First-principles data

CuGaO2 (copper gallium oxide) [R3m, no. 160], +1.2% biaxial strain in the (10-10) plane by LDA -> lattice parameter c 15.52 angstrom, calculated density 5.944 g/cm3, average nearest-neighbor distance 1.881 angstrom, shortest Ga–X distance (X in the first shell) 1.832 angstrom, d_max from Ga to its first coordination shell 1.944 angstrom, lattice strain perpendicular to the (10-10) planes -1.474 %; vs expt.: unstrained CuGaO2 (R-3m): density = 6.034 g/cm³ (X-ray)
SiSn [Fm-3m, no. 225] by GGA-PBEsol -> mean atomic volume 22 Å³ per atom
Mg3Zn5O8 [Pm], +2% uniaxial strain along [001] by GGA-PBEsol -> hole eff. mass (directional harmonic avg.) 0.784 m₀, strain energy 1.583 meV atom⁻¹, uniaxial normal stress (compression negative) 2.295 GPa
TaAg3 [Pm-3m], +3% uniaxial strain along [111] by AM05 -> N(E) within ~0.2 eV of EF 1.817 states/eV per atom, uniaxial normal stress (compression negative) 4.653 GPa
AsBrMg2 [R-3m, no. 166], +0.5% biaxial strain in the (10-10) plane by LDA (remark: doubtful) -> strain energy 0.407 meV atom⁻¹, mean in-plane stress σ∥ (positive = tensile) 0.523 GPa
NaMnO2 [P-1], +1% uniaxial strain along [001], other dimensions held by r²SCAN -> maximum atom-resolved spin moment 3.224 μ_B; vs expt.: unstrained NaMnO2 (P-1): ordered moment = 2.92 μB (for Mn, neutron powder diffraction)
CsCl-type iron monoaluminide by AM05 -> mean atomic volume 11 Å³ per atom; vs expt.: volume = 12.32 Å³/atom (diffraction)
Ruddlesden–Popper Ba3O7Zr2, +3% shear strain between [110] and [001] by PET-OMAD-S (machine-learned potential) -> strain energy 2.442 meV atom⁻¹, shearing stress 1.639 GPa
O6SiZn2Zr [R3, no. 146] by MACE-MPA-0 (machine-learned potential) -> bulk modulus B 186 GPa
MoCrO6 [Pm] by HSE06 -> computed min. direct gap 3.734 eV
BiPPbSn [R3m, no. 160] by AM05+SOC (remark: doubtful: it includes the strain energy of another functional's geometry) -> formation energy from the elements 0.3 eV per atom
Cd4SSeTe2 [Pm, no. 6] by GGA-PBE (remark: doubtful: the gap is so narrow that the bands may be crossed or inverted) -> computed E_gap 0.1 eV
IrO2 [P42/mnm], -2.25% biaxial strain in the (001) plane by GGA-PBEsol -> N(E) within ~0.2 eV of EF 0.451 states/eV per atom, strain energy 17.52 meV atom⁻¹, mean in-plane stress σ∥ (positive = tensile) -11.90 GPa
In3O6Sc [R3, no. 146], -3% uniaxial strain along [0001] by MACE-MPA-0 (machine-learned potential) -> strain energy 5.804 meV atom⁻¹, uniaxial normal stress (compression negative) -4.747 GPa
moncheite (platinum ditelluride) by r²SCAN+rVV10 (remark: doubtful) -> avg. Fermi velocity vF 5.315 10⁵ m/s
Al2S3 [R-3c] by PET-OMat-S (machine-learned potential) -> mean atomic volume 18 Å³ per atom
YNbO4 [P-4m2], at 8 GPa by GGA-PBEsol -> a 3.518 angstrom, lattice parameter c 5.242 angstrom, calculated density 6.292 g/cm3, average nearest-neighbor distance 2.083 angstrom, shortest O–X distance (X in the first shell) 2.011 angstrom, d_max from O to its first coordination shell 2.520 angstrom; vs expt.: YNbO4 (C2/c) at ambient pressure: density = 5.52 g/cm³
AlAsBBi [P3m1, no. 156] by PBE+D4 -> bulk modulus B 72 GPa
Co3Cu [R-3m, no. 166] by SevenNet-0 (machine-learned potential) -> shear modulus (VRH average) 42.70 GPa, VRH Young's modulus 118.8 GPa, C11 349.1 GPa, C12 176.5 GPa, C13 103.7 GPa, C33 231.9 GPa
TaSnTe4, sheet by GGA-PBEsol -> formation energy from the elements -0.2 eV per atom
B6Fe2IrNi3 [Amm2, no. 38] by r²SCAN (remark: doubtful: it includes the strain energy of another functional's geometry) -> formation energy from the elements -0.2 eV per atom
Al3AsNSb [P3m1, no. 156] by PET-OMat-S (machine-learned potential) -> lowest optical phonon frequency at Γ (imaginary shown as negative) 47.46 1/cm
4Hb-tantalum diselenide [P6_3/mmc, no. 194] by GGA-PBE -> N(E) within ~0.4 eV of EF 0.531 states/eV per atom
WSe3 (tungsten triselenide) [P4/ncc, no. 130], -2% biaxial strain in the (001) plane by GFN1-xTB (tight binding) -> hole eff. mass (directional harmonic avg.) 1.133 m₀, strain energy 6.427 meV atom⁻¹, mean in-plane stress σ∥ (positive = tensile) -1.950 GPa